formula  symmetry  system  method  remark  result  expt.
CeLaCd$_{3}$Pb$_{3}$ intermetallic  P$\bar{4}$m2  -1.2% biaxial strain in the (100) plane  r2SCAN  -  DOS within ~0.2 eV of E$_{F}$ 1.020 states/eV per atom; strain energy 2.280 meV atom⁻¹; half-trace of the in-plane stress tensor (compression negative) -1.083 GPa  -
lanthanum ruthenium iron oxide (LaRu$_{2}$FeO$_{6}$)  R3  -2.4% biaxial strain in the (0001) plane  r2SCAN  -  V/N 11.5 Å^3/atom  -
tin lead oxide (Sn$_{3}$Pb$_{5}$O$_{8}$)  Cm  -  HSE06  -  calculated E$_{g}$^dir 2.520 eV  -
Cr3C2  Cmcm  +2% biaxial strain in the (001) plane  PET-MAD-S 1.6 (machine-learned potential)  -  V/N 9.1 Å^3/atom  unstrained Cr3C2 (Pnma): volume 9.02 Å³/atom (diffraction)
magnesium manganese nitride (Mg$_{2}$MnN$_{3}$)  P$\bar{1}$  -3% uniaxial strain along [001]  PBEsol+DMFT  -  maximum dynamically screened moment of a d shell in the paramagnetic state 0.825 μ_B; largest unscreened (instantaneous) d-shell local moment 1.950 μ_B; m*/m$_{band}$ 2.288  -
bismuth yttrium iron oxide (BiY$_{2}$FeO$_{6}$)  R3  -  PBEsol  not the ground state  magnetic moment per atom 0.50 μ_B/atom  -
AuAgBa$_{2}$Te$_{2}$F$_{2}$  P$\bar{4}$m2  -  PBEsol  -  hole effective mass m$_{h}$* harmonically averaged over directions 0.395 m0  -
ZrMo$_{4}$STe$_{9}$  Cm  -  r2SCAN+rVV10  -  formation energy from the elements -0.45 eV atom⁻¹  -
C10H8Br2Cl2P2Pt  P-1  -  r2SCAN+D3(BJ)  doubtful  m$_{e}$* 1.10 m0  -
strontium copper germanide (SrCu$_{4}$Ge$_{3}$)  P4/mmm  on the lattice of SrAg4Ge3  MACE-MPA-0 (machine-learned potential)  -  single-crystal elastic constant C11 67.03 GPa; single-crystal elastic constant C12 3.08 GPa; single-crystal elastic constant C13 11.96 GPa; single-crystal elastic constant C33 25.11 GPa; single-crystal elastic constant C44 -3.81 GPa  -
Y3Rh2ZnAu2  Ama2  +3% shear strain between [100] and [001]  r2SCAN  -  average nearest-neighbour interatomic distance 2.727 Å; distance from gold to the closest atom in its first coordination shell 2.750 Å; first-shell Au bond distance (max.) 3.241 Å  -
Cu$_{3}$SbTe$_{4}$  C2/m  -  PBEsol  -  V/N 22.9 Å^3/atom  -
Cu$_{3}$Ga intermetallic  Pm$\bar{3}$m  -  LDA  -  DOS within ~0.2 eV of E$_{F}$ 0.291 states/eV per atom; mean Fermi speed 10.78 10⁵ m/s  -
HCl3  P21/m  -  rev-vdW-DF2  -  a 4.930 Å; c 10.14 Å; mass density 1.914 g/cm³; average nearest-neighbour interatomic distance 1.657 Å; conventional unit cell angle β 103.0 degrees  -
TiAuGa intermetallic  P$\bar{6}$m2  -  PBEsol  -  bulk modulus 147 GPa  -
Ni$_{2}$GeSi  P4/nmm  -  PBEsol  -  formation energy from the elements -0.39 eV atom⁻¹  -